Computed values

Formula	Space group	Case	Theory	Result	observed
CaNi2Zn3	P6/mmm	-	r2SCAN meta-GGA	shear modulus 40 GPa; Young's modulus 105 GPa	-
TiMg4N4	P-1, #2	-	r2SCAN meta-GGA	shear modulus 76 GPa; Young's modulus 190 GPa	-
Ni2LuGe3	I4/mmm, #139	-	r2SCAN meta-GGA	mean atomic volume 16 Å^3/atom	-
Ta4NiGa	P4/nbm	(201) surface, no spin	r2SCAN meta-GGA	γ_surf 2.9 J/m²	-
Rh2BaSi9	C2/c, #15	-	r2SCAN meta-GGA	calculated band gap 0.1 eV	-
Li2SiS3	Cmc2_1, #36	-	r2SCAN meta-GGA	mean atomic volume 20 Å^3/atom	-
BeZnSi2P4	I-42m	-	AFQMC on cohesion (against r2SCAN)	cohesive energy correction ΔE_coh from AFQMC 0.05 eV per atom	-
Mn2CaAs2	P-3m1, #164	-	r2SCAN meta-GGA	K0 59 GPa	-
ZnMn2N	P6_3/mmc, #194	spin-paired calculation	r2SCAN meta-GGA	E_f 0.1 eV per atom	-
MgO	Fm-3m	-	derived from VASP (r2SCAN) and from the RPA on formation and cohesion (on r2SCAN's orbitals)	abs(ΔEf(RPA) − ΔEf(DFT)) 0.069 eV per atom	-
Be3N2	Ia-3	-	r2SCAN meta-GGA	calculated band gap 4.0 eV	Be3N2 (Ia-3): band gap 3.8 eV (film, ellipsometry)
Cr2HfB2	I4/mmm, #139	-	r2SCAN meta-GGA	mean atomic volume 11 Å^3/atom	-
RhNi2P(113) surface	Cmcm, #63	spin-paired calculation	r2SCAN meta-GGA	WF 4.9 eV	-
HfSi2O6(110) surface	C2/c, #15	-	r2SCAN meta-GGA	γ_surf 1.0 J/m²	-
AgLi2F5	C2/c, #15	-	r2SCAN meta-GGA	net spin moment 0.0 μB/atom	-
CaGe	Cmcm, #63	-	r2SCAN meta-GGA	E_f -0.8 eV per atom	-